VGa2O4 (Imma); r2SCAN; density of states N(E) averaged over approximately EF ± 0.4 eV 0.105 states/eV per atom; spin polarisation near the Fermi level 64.56 %
Ca₂In (Pnma, no. 62); optB86b-vdW; density of states N(E) averaged over approximately EF ± 0.4 eV 0.820 states/eV per atom
LuCr₄Cu₃O₁₂ (Im3̄, no. 204); PBEsol; density of states N(E) averaged over approximately EF ± 0.4 eV 0.452 states/eV per atom; spin polarisation near the Fermi level 65.30 %; G_VRH 111.0 GPa; modulus of elasticity (Hill average) 288.9 GPa; single-crystal elastic constant C11 402.2 GPa; single-crystal elastic constant C12 162.7 GPa
ordered Sn₀.₇₅Si₀.₇₅Ge₀.₅C (Pmm2, no. 25); PBEsol; density of states N(E) averaged over approximately EF ± 0.4 eV 0.134 states/eV per atom
MnAuLi (I4mm, no. 107), moments aligned ↑↑↓; BLYP; density of states N(E) averaged over approximately EF ± 0.4 eV 0.551 states/eV per atom; spin polarisation near the Fermi level -10.93 %; largest local magnetic moment (spin contribution) 3.866 μB; energy difference ΔE with respect to the FM-initialised solution 66.96 meV per Mn atom
CrZn (Pm3̄m, no. 221); PBEsol; density of states N(E) averaged over approximately EF ± 0.4 eV 0.798 states/eV per atom; largest local magnetic moment (spin contribution) 2.943 μB
NiPt (P2/m), +3% uniaxial strain along [001]; HISS; density of states N(E) averaged over approximately EF ± 0.4 eV 0.310 states/eV per atom; spin polarisation near the Fermi level -22.16 %; largest local magnetic moment (spin contribution) 1.344 μB [experiment: unstrained Ni0.5Pt0.5 (alloy, Fm-3m): ordered moment 0.28 μB (for Ni, magnetic diffuse neutron scattering)]
Ag3Au5Al6 (Amm2); MVS; density of states N(E) averaged over approximately EF ± 0.4 eV 0.202 states/eV per atom
IrPd2 (Pnma), on the lattice of CoPd2; optB88-vdW; density of states N(E) averaged over approximately EF ± 0.4 eV 1.325 states/eV per atom
Ni₃O₈ (R3̄, no. 148); r2SCAN; density of states N(E) averaged over approximately EF ± 0.4 eV 0.282 states/eV per atom; spin polarisation near the Fermi level 90.42 %; largest local magnetic moment (spin contribution) 1.274 μB
ordered In₃P₀.₅Sb₁.₅Bi (Cm, no. 8); PBEsol; density of states N(E) averaged over approximately EF ± 0.4 eV 0.100 states/eV per atom
Ni4AgPdSn8 (C2/m), -3% biaxial strain in the (001) plane, other dimensions held; LDA; density of states N(E) averaged over approximately EF ± 0.4 eV 0.338 states/eV per atom